First-principles data

awaruite (Ni3Fe), (001) plane strained biaxially by -1.2% by CHGNet 0.3.0 (machine-learned potential) => mean atomic volume 11 Å3/atom; vs experiment: unstrained Ni3Fe (Pm-3m): volume = 11.14 Å³/atom (diffraction)
ordered W0.25Mo0.75O2 (No. 10) by DFT (r2SCAN) => mean atomic volume 11 Å3/atom